Computed values

Formula & Space group & lab value & Functional & Remark & Volume per atom [A^3/atom] \\
\hline
SnSiO4 & P63 & - & rigid-ion Morse (force field) & doubtful & 23 \\
Sn4ZnNi2 & C2/m & - & MACE-MPA-0 (machine-learned potential) & - & 20 \\
OsZnF6 & P3 & - & SevenNet-0 (machine-learned potential) & - & 14 \\
ZnCa4O5 & I4 & - & hybrid DFT (HSE06) & - & 13 \\
GaInB2As4 & Cm & - & DFT-PBEsol & - & 19 \\
SnPbK2GeSe4 & Cm & - & hybrid DFT (HSE06) & - & 30 \\
cubic potassium hexafluorosilicate & - & volume 14.99 Å³/atom (diffraction) & SevenNet-l3i5 (machine-learned potential) & - & 16 \\
Rb2Pt4Se3S3 & P1 & - & DFT (r2SCAN) & - & 26 \\
SnPb4SeTe4 & R-3m & - & PET-OMat-S (machine-learned potential) & - & 34 \\
Al2Sc6O & Fm-3m & - & SevenNet-0 (machine-learned potential) & - & 19 \\
Al2TiSr3O9 & P-3m1 & - & MACE-MPA-0 (machine-learned potential) & - & 12 \\
Ag3CuTi4Zr4 & Cm & - & DFT (r2SCAN) & - & 19 \\
beta-copper pyrovanadate & - & volume 13.30 Å³/atom (diffraction) & MACE-MPA-0 (machine-learned potential) & not the ground state & 14 \\
AuPd2Ba4 & R-3m & - & DFT (r2SCAN) & - & 34 \\
Na5RbAs2 & P3m1 & - & DFT (r2SCAN) & - & 28 \\
Sn2CuPdLa & P21/m & - & DFT-PBEsol & - & 22 \\
Zn2AuCa & P21/m & - & MACE-MPA-0 (machine-learned potential) & - & 20 \\
CoFe5 & P-1 & - & MEAM (force field) & - & 12 \\
Sn2Ni & Fm-3m & - & SevenNet-l3i5 (machine-learned potential) & - & 21 \\
Nb4Co4Ga2SbAs & I-4 & - & DFT (r2SCAN) & - & 16 \\
Zn4AuAgY6 & I4/mmm & - & DFT (LDA) & - & 21 \\
AgAuBaGe2 & I-4m2 & - & DFT-PBEsol & - & 22 \\
Pb3Sn2Se5 & Immm & - & PET-MAD-S 1.6 (machine-learned potential) & - & 29 \\
Tl4SrBaO4 & P2/m & - & vdW-DF3-opt1 & - & 21 \\
Cu4AgHf & F-43m & - & MACE-MPA-0 (machine-learned potential) & - & 14 \\
Ni2MgCa2 & Immm & - & r²SCAN+rVV10 & - & 21 \\
Sn2Ru2Mg & P4/mbm & - & DFT-PBEsol & - & 18 \\
AuBaSbTe3 & P21/m & - & DFT (r2SCAN) & - & 34 \\
Pb2CdI6 & P-31m & - & HSE06+D3 & - & 42 \\
Pt2Nb & Immm & volume 15.60 Å³/atom (diffraction) & PET-MAD-S 1.6 (machine-learned potential) & - & 16 \\
La4Sc & I4/mmm & - & PET-OMat-S (machine-learned potential) & - & 34 \\
Ga2In2Mg & P4/mbm & - & PET-MAD-S 1.6 (machine-learned potential) & - & 22 \\